DFT results

Within r²SCAN, tetragonal perovskite barium titanate (remark: doubtful) is found to have a lowest zone-centre optic mode frequency (negative when imaginary) of -127.7 1/cm.

tetragonal CoNiZnSn (space group #99) (-1.2% isotropic strain within the (001) plane) was studied in SCAN, where its DOS within ~0.2 eV of E_F equals 0.442 states/eV per atom, its degree of spin polarisation around E_F equals -15.98 % and its largest atomic spin magnetic moment equals 1.288 Bohr magnetons.

monoclinic GaAlO3 (space group #8) was studied in PBEsol, where its unit-cell parameter a equals 12.07 angstrom, its unit-cell parameter b equals 2.983 angstrom, its c lattice constant equals 5.724 angstrom, its calculated density equals 4.801 g/cm³, its mean NN distance equals 1.828 angstrom and its ∠(a, c) of the conventional cell equals 103.8 deg.

Within SevenNet-l3i5 (machine-learned potential), tetragonal Pb3MgSnS5 (space group #107) is found to have an average volume per atom of 25 A^3/atom.

4H-Ge (space group P63/mmc) (at 3 GPa) was studied in PBE, where its average volume per atom equals 23 A^3/atom. As measured, Ge (Fd-3m) at ambient pressure has a volume of 22.63 Å³/atom (298 K, diffraction).

Within PBEsol, InGa5Sc2N8 (space group P-42m) (+1% uniaxial strain along [001]) is found to have a ΔE vs. the undeformed cell of 0.450 meV/atom and a uniaxial stress (tension positive) of 1.239 GPa.

tetragonal MoAl2 (space group #123) (+0.75% isotropic strain within the (001) plane) was studied in PBE (remark: without LO-TO splitting), where its highest phonon wavenumber at q = 0 (without LO–TO splitting) equals 361 1/cm.

Ba3SrNb2O9 (space group P-3m1) (+3% biaxial strain in the (0001) plane, other dimensions held) was studied in LDA, where its conduction-band effective mass equals 0.80 mₑ.

Within MACE-MPA-0 (machine-learned potential), zinc-blende aluminum arsenide (+1.5% uniaxial deformation along [111]) is found to have a lowest zone-centre optic mode frequency (negative when imaginary) of 324.2 1/cm.

Within PBE, spinel Ga2ZnO4 (space group #227) is found to have an average volume per atom of 11 A^3/atom.

Within r²SCAN, NbWTe4 (space group P-6m2) (-3% biaxial strain in the (0001) plane, other dimensions held) is found to have a DOS within ~0.2 eV of E_F of 0.611 states/eV per atom.

BeO (space group P42/mnm) was studied in r²SCAN, where its computed minimum direct band gap equals 7.970 eV. In experiments on BeO (wurtzite, P63mc), the band gap is 10.5 eV (approximate value).